Ga5N3P2 (space group #160); r²SCAN+SOC (remark: doubtful: it includes the strain energy of another functional's geometry); formation energy from the elements: -0.33 eV/atom
TaPO (space group P21/c); PBEsol; formation energy from the elements: -1.45 eV/atom
B7N6P (space group #160); mBEEF; formation energy from the elements: -0.91 eV/atom
Ca2MgNSb (space group #123); SevenNet-0 (machine-learned potential); formation energy from the elements: -0.94 eV/atom
ScIn3S6 (scandium indium sulfide) (space group #146); PBEsol; formation energy from the elements: -0.91 eV/atom
Li2MgSnSe3S (space group P1); PBEsol; formation energy from the elements: -0.95 eV/atom
Ca2OS (space group #166); optB88-vdW; formation energy from the elements: -2.93 eV/atom
MoWTi2Si2Ge6 (space group #5); GAM (remark: doubtful: it relaxed to a cell whose proportions differ from the given one's by over 8%); formation energy from the elements: -0.48 eV/atom
SrPb2SnO (space group P4/mmm); LAK; formation energy from the elements: -0.87 eV/atom
Nb2WMo (space group Fm-3m); HSE06; formation energy from the elements: -0.08 eV/atom
ordered TaSi0.5Ge0.5 (space group #65); PET-OMat-S (machine-learned potential); formation energy from the elements: -0.13 eV/atom
BeHg2Zn2Se5 (space group I-4m2); HSE06; formation energy from the elements: -0.62 eV/atom
RbKCd2P2 (rubidium potassium cadmium phosphide) (space group #164); PET-OMAD-S (machine-learned potential); formation energy from the elements: -0.34 eV/atom
Cs3RbNi2O4 (cesium rubidium nickel oxide) (space group #38); HSE06; formation energy from the elements: -1.27 eV/atom
La2GaNiO6 (lanthanum gallium nickel oxide) (space group #148); HSE06; formation energy from the elements: -2.53 eV/atom
Cu4Hg2SiGeS8 (space group #6); LDA; formation energy from the elements: -0.58 eV/atom
CrCu2Pd intermetallic (space group #123); vdW-DF-cx; formation energy from the elements: 0.12 eV/atom
Ag3IrAu2 intermetallic (space group #123); BEEF-vdW; formation energy from the elements: 0.16 eV/atom
BaMgTl2Cl6 (space group R-3); GAM; formation energy from the elements: -1.70 eV/atom
PbZn3S3Te (space group #156); PET-MAD-S 1.6 (machine-learned potential); formation energy from the elements: -0.69 eV/atom
Ba2Sb (barium antimonide) (space group #225); r²SCAN-L; formation energy from the elements: -1.01 eV/atom
TiNi2Cu intermetallic (space group #119); LDA; formation energy from the elements: -0.38 eV/atom
BaSr2CaSe2S2 (space group #10); PET-OMat-S (machine-learned potential); formation energy from the elements: -2.03 eV/atom
TiMoP2 (space group P-3m1); RPA@r²SCAN; formation energy from the elements: -0.87 eV/atom
Hf4RhIn intermetallic (space group #123); LDA (remark: doubtful: it includes the strain energy of another functional's geometry); formation energy from the elements: -0.40 eV/atom
lithium metaaluminate (space group #33); AM05; formation energy from the elements: -2.73 eV/atom [experiment: LiAlO2 (P41212): formation enthalpy -1190 kJ/mol (298 K, Kubaschewski's thermochemical tables)]
GaSbS2 (space group P2/c); PET-OMat-S (machine-learned potential); formation energy from the elements: -0.33 eV/atom
Ga3In2As4Sb (space group #8); HSE06; formation energy from the elements: -0.36 eV/atom
NaLiIn2Te4 (space group I-4); LDA; formation energy from the elements: -0.54 eV/atom
SrLi2SiTe4 (space group #23); HSE06; formation energy from the elements: -0.99 eV/atom
ZrNbSiC (space group #187); r²SCAN+SOC; formation energy from the elements: -0.75 eV/atom
KInO2 (potassium indium oxide) (space group #33); MACE-MPA-0+D3(BJ) (machine-learned potential); formation energy from the elements: -1.72 eV/atom